First-principles data

1. Mo$_4$Pt$_3$Ir (Cmm2, No. 35): r2SCAN electron-phonon coupling constant λ 0.364, electrons' mean free path at 300 K 8.292 nm
2. CdIn$_2$GeN$_4$ (I$\bar{4}$2m, No. 121), using the ZnIn$_2$GeN$_4$ cell parameters: HSE06 theoretical band gap 1.53 eV
3. LuScIn (P4/nmm, No. 129): r2SCAN density 7.190 g/cm³, mean distance to the nearest neighbour 3.072 Å, lattice constant a 4.386 Å, lattice constant c 8.038 Å, mean distance from the Lu site to its 9 nearest neighbours 3.339 Å
4. Hf$_2$Ti$_2$CN$_2$ (Imm2, No. 44): r2SCAN energy of formation -1.41 eV per atom
5. Ti$_2$Cu$_2$InGa (P$\bar{6}$m2, No. 187): rVV10 (remark: doubtful: it includes the strain energy of another functional's geometry) energy of formation -0.14 eV per atom
6. RbSnAs (R3m, No. 160): rMS-RPBEl mean electron mass 0.09 electron masses
7. CuGa$_4$AlTe$_8$ (P$\bar{4}$2m, No. 111): HSE06 (remark: without LO-TO splitting) top optical phonon 320 cm⁻¹
8. TbAgTe$_2$ (P$\bar{4}$2$_1$m, No. 113), under 1 GPa: PET-OMat-S (machine-learned potential) volume 29.3 Å³ per atom
9. AuCoO2 (P63/mmc): PBEsol energy of formation -0.78 eV per atom
10. CdO (Pm-3n): PET-OMAD-S (machine-learned potential) mean lattice thermal conductivity at 300 K 3.560 W/(m K), mean lattice thermal conductivity at 300 K with a single isotope of each element 3.608 W/(m K)
11. anti-ThCr2Si2-type La$_2$BiO$_2$, sheared by +2.25% between the [001] and [100] axes: LDA density of states within about 0.2 eV of the Fermi level 0.156 states/eV per atom, energy relative to the unstrained cell 0.991 meV/atom, shear stress 0.628 GPa
12. LiYPdGe (F$\bar{4}$3m, No. 216): SevenNet-0 (machine-learned potential) shear modulus (Hill average) 15.08 GPa, Young's modulus (Hill average) 42.72 GPa, elastic constant C11 91.74 GPa, elastic constant C12 81.41 GPa, elastic constant C44 29.76 GPa, Poisson's ratio (Hill average) 0.416
13. ZrAuGa$_2$ (P4/mmm, No. 123): PET-OMat-S (machine-learned potential) volume 17.8 Å³ per atom
14. CrPd$_4$ (I4/m, No. 87): HSE06 (remark: not the ground state) density of states within about 0.2 eV of the Fermi level 0.508 states/eV per atom, spin polarisation near the Fermi level 58.40 %, largest spin moment on one atom 3.644 μB
15. SnSi$_2$ (Imma, No. 74): r2SCAN longest distance from Sn to its first shell of neighbours 2.753 Å
16. Mn2FeSi3 (Cmmm): PBEsol+DMFT largest lasting moment of a d shell in the paramagnet 1.400 μB, largest instantaneous moment of a d shell 2.276 μB
17. Nb2Ru3 (I4/mmm): HSEsol+SOC theoretical band gap 0.00 eV [measured: Nb2Ru3 (phase not stated): band gap 0 eV (a metal, no gap)]
18. YPt$_6$Sb (P4/mmm, No. 123): HSE06 density of states within about 0.2 eV of the Fermi level 0.223 states/eV per atom
19. Sn$_2$GeSiO$_8$ (Cmm2, No. 35): HSE06 theoretical band gap 3.50 eV
20. chromium ditelluride (Pa$\bar{3}$, No. 205): LDA net moment 0.86 μB per atom [measured: CrTe2 (P-3m1): saturation moment per atom 0.7 μB (magnetisation)]
21. delafossite AgAlO2 (R-3m), +3% shear strain between [0001] and [11-20]: PBEsol static permittivity 10.8
22. CsTlCu$_2$Br$_3$Cl (P1, No. 1), biaxially strained by -1.2% in the (001) plane: DD-RSH-CAM+SOC theoretical band gap 4.95 eV
23. CsPb$_2$F$_5$ (I4/mmm, No. 139), under uniaxial strain of +1.6% in the [100] direction, other dimensions fixed: HSE06 theoretical band gap 4.82 eV
24. Ba$_3$Cr$_2$S$_6$ (I4/mmm, No. 139): optPBE-vdW volume 25.5 Å³ per atom
25. NaGdSe$_2$ (R$\bar{3}$m, No. 166): PET-OMat-S (machine-learned potential) volume 26.6 Å³ per atom
26. La$_3$SbBiAs (C2/c, No. 15): PET-OMat-S (machine-learned potential) shear modulus (Hill average) 28.21 GPa, Young's modulus (Hill average) 71.77 GPa, highest zone-centre vibration of the computed cell 142.3 cm⁻¹, energy of mixing from La3SbAs2 and La3SbBi2 in the Immm structure 14.89 meV/atom, Poisson's ratio (Hill average) 0.272, longitudinal speed of sound in a polycrystal 3.661 km/s
27. antiperovskite Sr3SnO (Pm-3m): r2SCAN volume 27.4 Å³ per atom
28. Mg$_3$Ir$_2$ZnSi$_2$ (P3m1, No. 156): r2SCAN lattice constant a 4.133 Å, lattice constant c 8.670 Å, density 7.494 g/cm³, mean distance to the nearest neighbour 2.569 Å
29. Tl$_2$TiBr$_6$ (C2/m, No. 12): MVS mean electron mass 2.01 electron masses
30. Sb$_3$Se$_2$ (R$\bar{3}$m, No. 166), biaxially strained by -1.2% in the (0001) plane: PBEsol density of states within about 0.2 eV of the Fermi level 0.582 states/eV per atom, energy relative to the unstrained cell 1.359 meV/atom, mean in-plane stress, positive in tension -0.777 GPa
31. ScYN$_2$ (P4/nmm, No. 129): r2SCAN theoretical band gap 0.46 eV
32. In$_2$Al$_3$AsP$_4$ (R3m, No. 160): LDA theoretical smallest direct gap 1.397 eV